Computed values

We ran hybrid DFT (HSE06) on Se-site F in tetragonal SnCdCuAgSe<sub>4</sub> (I-4) and found that its (+/0) defect level above the top of the valence band is 0.61 eV and its (+/0) defect level below the bottom of the conduction band is 0.00 eV. We ran r2SCAN+rVV10 on C4H10N4Na2O7 (P-1) and found that its mean atomic volume is 9.3 Å^3/atom. Experiment gives C4H10N4Na2O7 (P-1) a volume of 9.89 Å³/atom (298 K, diffraction). We ran r2SCAN+rVV10 on the monoclinic BiSbTe<sub>3</sub> (001) surface (P2/m) (terminated by 2 Te over BiSb, from the bulk band edges) and found that its electron affinity (EA) is 4.43 eV. We ran DFT (r2SCAN) on the trigonal Zn<sub>2</sub>BaF<sub>6</sub> (10-10) surface (P-31m) (terminated by a half-occupied layer of BaF<sub>2</sub> over Zn) and found that its specific surface energy is 0.60 J/m2.